rhombohedral germanium selenide in R3m by PBEsol → density 5.780 g/cm³, mean distance to the nearest neighbour 2.665 Å, lattice constant a 3.915 Å, lattice constant c 9.842 Å, mean distance from the Se site to its 6 nearest neighbours 2.799 Å [observed: c = 10.01 Å (powder XRD); GeSe (orthorhombic, Pnma): density = 5.6 g/cm³ (298 K)]
Ga2AlAs2Sb in Imm2, -2.25% uniaxial strain along [100] by r²SCAN → energy relative to the unstrained cell 4.562 meV/atom, uniaxial stress, positive in tension -2.594 GPa
tetragonal IrAl2 in P4/mmm by MACE-MPA-0 (machine-learned potential) → volume 17 Å³ per atom
LaPt5 in P6/mmm by PW91 → volume 19 Å³ per atom [observed: volume = 18.42 Å³/atom (diffraction)]
Cd4SnSiO8 in P2/m by TPSS (remark: doubtful: it includes the strain energy of another functional's geometry) → energy of formation -1.5 eV per atom
tetragonal Mn4AuZn3 in P4/mmm, uniaxial [100] strain of -1% by LDA (VWN) → calculated band gap 0.0 eV
perovskite cesium cadmium fluoride by SCAN → energy of formation -2.7 eV per atom
cubic Al4Sb3As in P-43m by AM05 (remark: doubtful: it includes the strain energy of another functional's geometry) → energy of formation -0.1 eV per atom
cubic YScFe4 in F-43m, (001) in-plane biaxial strain of -1% by SevenNet-l3i5 (machine-learned potential) → energy relative to the unstrained cell 1.276 meV/atom, mean in-plane stress, positive in tension -1.366 GPa
orthorhombic ScPb2NbO6 in Amm2, (001) in-plane biaxial strain of -1% by BLYP (remark: doubtful) → mean electron mass 1.03 electron masses
trigonal InAlNSb in P3m1, +4.5% [11-20]/[1-100] shear strain by r²SCAN → density of states within about 0.2 eV of the Fermi level 0.197 states/eV per atom
orthorhombic PtNi3Ge4 in Pmc2_1, uniaxial [100] strain of +1.5% by LDA (remark: doubtful) → energy relative to the unstrained cell 1.032 meV/atom
cubic TaO2 (tantalum dioxide) in Fm-3m, at 6 GPa by PW91 → calculated band gap 0.0 eV [observed: TaO2 (P42/mnm): band gap = 0.3 eV (film, spectroscopic ellipsometry)]
Zr10SiAsSb6 in P-31m, +1% uniaxial strain along [0001] by LDA → volume 20 Å³ per atom
ZrSiC2 in P3m1 by PBE (remark: doubtful) → mean electron mass 0.65 electron masses
orthorhombic TaVO5 in Pmn2_1 by r²SCAN → calculated smallest direct gap 2.066 eV